Simulation summary

PbCdSn2Te4 [I4/mmm]
functional: r²SCAN
formation enthalpy: -0.4 eV atom⁻¹

Nb [Im-3m]
functional: optB88-vdW
density of states within about 0.2 eV of the Fermi energy: 1.626 states/eV per atom
avg. Fermi velocity v<sub>F</sub>: 5.363 10⁵ m/s

TiGeO<sub>4</sub> [I-4, tetragonal], biaxially strained by +1.5% in the (001) plane
functional: DD-RSH-CAM
computed bandgap energy: 9.4 eV

Sb2O3 [Pccn], -1.5% uniaxial strain along [001]
functional: GGA-PBEsol
atomic volume: 16 Å³/atom
experiment: unstrained Sb2O3 (Pccn): volume = 16.56 Å³/atom (diffraction)

Hf<sub>3</sub>NbSe<sub>8</sub> [P-6m2, hexagonal], lattice fixed to that of Mo<sub>3</sub>NbSe<sub>8</sub>
functional: r²SCAN+D3(BJ)
⟨d<sub>NN</sub>⟩: 2.592 Å
mean Hf-site bond distance (CN = 6): 2.600 Å

FeCo<sub>4</sub>Mn [P6/mmm, hexagonal]
functional: GGA-PBEsol
lowest zone-centre optic mode frequency (negative when imaginary): -99.03 1/cm

Cs<sub>2</sub>LiYI<sub>6</sub> [Fm-3m, cubic]
functional: HSE12s
computed bandgap energy: 4.1 eV

C<sub>2</sub>F<sub>3</sub>N [P2<sub>1</sub>/c, monoclinic], under 1.5 GPa
functional: r²SCAN+rVV10+SOC
remark: doubtful
directionally averaged hole effective mass (harmonic mean): 5.193 m0

C<sub>22</sub>H<sub>24</sub>S<sub>2</sub> [P-1, triclinic], under 1.5 GPa
functional: LDA
remark: doubtful
directionally averaged hole effective mass (harmonic mean): 2.562 m0

MnNi<sub>2</sub>Pd<sub>2</sub>Cu<sub>3</sub> [P4mm, tetragonal]
functional: r²SCAN
computed bandgap energy: 0.0 eV

Al<sub>3</sub>BAs<sub>3</sub>Sb [Amm2, orthorhombic], -3% uniaxial deformation along [001]
functional: mTASK
computed bandgap energy: 1.5 eV

V<sub>2</sub>Ta<sub>3</sub>Nb<sub>2</sub>C<sub>7</sub> [R3m, rhombohedral], uniaxial strain ∥ [0001]: +2.4%, transverse dimensions constant
functional: r²SCAN
⟨d<sub>NN</sub>⟩: 2.198 Å
shortest center-to-vertex distance in the V coordination polyhedron: 2.140 Å
maximum distance from V to its first-shell neighbors: 2.181 Å

Pb<sub>2</sub>Sc<sub>2</sub>S<sub>3</sub>Po<sub>2</sub> [P-3m1, trigonal]
functional: rVV10
atomic volume: 28 Å³/atom

ZrNb<sub>3</sub>Se<sub>8</sub> [R-3m, rhombohedral]
functional: HSE06
remark: doubtful: it includes the strain energy of another functional's geometry
formation enthalpy: -1.1 eV atom⁻¹

LaAlSiO [P6<sub>3</sub>mc, hexagonal]
functional: r²SCAN
effective mass of electrons: 0.31 m0

MnFe<sub>8</sub>Pt<sub>3</sub>Pd<sub>4</sub> [P4mm, tetragonal], lattice fixed to that of MnFe<sub>8</sub>Co<sub>3</sub>Pd<sub>4</sub>
functional: r²SCAN
magnetic moment per atom: 1.9 Bohr magnetons per atom

Li<sub>3</sub>SbS<sub>4</sub> [I4/mmm, tetragonal], under 3 GPa
functional: r²SCAN
change in cell volume: -5.417 %

CaAgTeI [R-3m, rhombohedral]
functional: rMS-RPBEl
effective mass of electrons: 0.32 m0

Ca2RuIrO6 [C2/m]
functional: LDA
density of states within about 0.2 eV of the Fermi energy: 0.763 states/eV per atom
maximum local spin moment: 0.000 Bohr magnetons

SnGe [P6<sub>3</sub>mc, hexagonal]
functional: AM05
density of states within about 0.2 eV of the Fermi energy: 0.038 states/eV per atom

CdHg7Te8 [R3m]
functional: GGA-PBEsol
formation enthalpy: -0.2 eV atom⁻¹

BaMgTe<sub>2</sub> [P4/mmm, tetragonal]
functional: PET-OMAD-S (machine-learned potential)
c<sub>44</sub>: 10.95 GPa
VRH Poisson's ratio: 0.290
aggregate compressional wave velocity V<sub>P</sub>: 3.632 km s⁻¹
shear sound speed (polycrystalline): 1.975 km s⁻¹
θ<sub>D</sub>^el: 199.9 K

Zr4Ir4Si3Ge [Pm], -3% uniaxial strain along [100]
functional: HISS
computed bandgap energy: 0.0 eV

Ba<sub>3</sub>Al<sub>2</sub>GeSi [C2/m, monoclinic]
functional: optPBE-vdW
density of states within about 0.4 eV of the Fermi energy: 0.491 states/eV per atom
energy relative to the Imm2 ordering: -0.319 meV per atom